Calculated properties

Experiment gives CuS (P63/mmc) a volume of 17.01 Å³/atom (diffraction). At the PET-OMAD-S (machine-learned potential) level, copper(II) sulphide in P6_3mc shows a V/N of 17 Å³ per atom.

According to PBEsol, Al8C3Sn3 in C2/m (under an applied pressure of 7.5 GPa) has a lattice parameter a of 21.17 angstrom, a unit-cell parameter b of 3.184 angstrom, a unit cell dimension c of 6.953 angstrom, a ρ of 4.520 g/cm3, an avg. NN distance rNN of 2.110 angstrom and a shortest bond length from Sn to its first coordination sphere of 2.575 angstrom.

At the PBE level, h-boron nitride in P6_3/mmc (under an applied pressure of 1 GPa) (remark: doubtful) shows a harmonic mean of the directional hole effective masses of 0.920 mₑ.

At the PBEsol level, the copper cadmium tin oxide Cu2CdSnO4 in P-3m1 (-1% [1-100] uniaxial strain) (remark: doubtful) shows an electronic density of states near the Fermi level (within about 0.2 eV) of 0.421 states/eV per atom and a ΔE vs. the undeformed cell of 0.467 meV atom⁻¹.

At the PBE level, FeNi2ZnAl2 intermetallic in Pm (-1% [001] uniaxial strain) shows a longest Al–X distance (X = first-shell neighbor) of 2.966 angstrom and a mean lateral strain ε_lat of 0.328 %.

At the HSE06 level, an atomically thin sheet of AuCuO4Cl2 shows a calculated VBM–CBM gap of 1.8 eV.

At the PET-OMat-S (machine-learned potential) level, InGaAl8As10 in Cm (+1% biaxial strain in the (100) plane) shows a V/N of 24 Å³ per atom.

At the PBE level, the titanium tantalum aluminum carbide Ti3Ta3Al2C4 in P-3m1 ((0001) in-plane biaxial strain of +2.4%) shows an electronic density of states near the Fermi level (within about 0.4 eV) of 0.324 states/eV per atom, a ΔE vs. the undeformed cell of 18.49 meV atom⁻¹ and a ⟨σ∥⟩ (tension positive) of 9.025 GPa.

According to PBE, the titanium yttrium aluminum oxide TiYAl2O6 in P-3m1 (shear strain of +2.25% between the [1-100] and [0001] directions) (remark: doubtful: the average over energy may be far from the value at the Fermi level itself, and can even change the other way) has an electronic density of states near the Fermi level (within about 0.2 eV) of 0.267 states/eV per atom.

At the SevenNet-l3i5 (machine-learned potential) level, Al7P3As4 in C2 shows an E_form of -0.6 eV per atom.

According to r²SCAN, the tantalum ruthenium nitride TaRu2N3 in P-3m1 (under an applied pressure of 9 GPa) has a V/N of 10 Å³ per atom.

At the optB88-vdW level, the barium strontium hafnium oxide BaSrHf2O6 in Fm-3m shows a V/N of 14 Å³ per atom.

When Zn3P2 (P42/nmc) is measured, the volume is 18.59 Å³/atom (diffraction). According to LDA, trizinc diphosphide in Pn-3m has a V/N of 17 Å³ per atom.

At the PBE+D3(BJ) level, BiSbSeTe2 in R3m ((0001) in-plane biaxial strain of +1.2%) shows a V/N of 31 Å³ per atom.

At the PBEsol level, Cr3GaN in Pm-3m (on the lattice of Co3GaN) shows an electronic density of states near the Fermi level (within about 0.2 eV) of 0.909 states/eV per atom and a highest spin moment of any atom of 0.000 μ_B.

According to MACE-MPA-0 (machine-learned potential), Pb2TeSe5 in C2/c has a Hill shear modulus of 9.68 GPa, a Young's modulus (Voigt–Reuss–Hill average) of 26.22 GPa, a VRH Poisson's ratio of 0.354, a longitudinal sound speed in the polycrystalline material of 2.580 km s⁻¹, a transverse acoustic velocity vT in polycrystalline form of 1.225 km s⁻¹ and a Debye temperature from elastic constants of 131.8 K.

At the PET-MAD-S 1.6 (machine-learned potential) level, ordered Zr0.5Ti0.5O2 in Cm ((010) in-plane biaxial strain of -1.2%) shows a V/N of 13 Å³ per atom.

At the LDA level, Al4PAs2Sb in Pm (+0.8% [001] uniaxial strain) shows a calculated VBM–CBM gap of 0.7 eV.

According to HSEsol, a sheet of As4Se4BrClI2 (+2.25% uniaxial strain along a shortest lattice vector, other dimensions held) has a valence band maximum below the vacuum level of 5.9 eV.

According to PBEsol, WCrN in P4/nmm (+1% uniaxial strain along [110]) has an electronic density of states near the Fermi level (within about 0.2 eV) of 0.515 states/eV per atom, a ΔE vs. the undeformed cell of 1.905 meV atom⁻¹ and a uniaxial tensile stress (negative in compression) of 6.077 GPa.

Experiment gives AuCd (Pm-3m) a C44 of 43.9 GPa (bcc, ordered, single crystal). According to LDA, CsCl-type AuCd has a stiffness matrix element C44 of 55.11 GPa and a VRH Poisson's ratio of 0.439.

According to LAK, Fe2PtPd intermetallic in I4/mmm (remark: doubtful: it includes the strain energy of another functional's geometry) has an E_form of -0.2 eV per atom.

At the PBEsol level, ordered Zr0.4Ti0.6N in Immm shows an electronic density of states near the Fermi level (within about 0.2 eV) of 0.371 states/eV per atom.

At the PBE level, ordered Sn0.25Ge0.75 in P-4m2 (uniaxial ε_[110] = +2%, ε⊥ = 0) shows an electronic density of states near the Fermi level (within about 0.2 eV) of 0.057 states/eV per atom.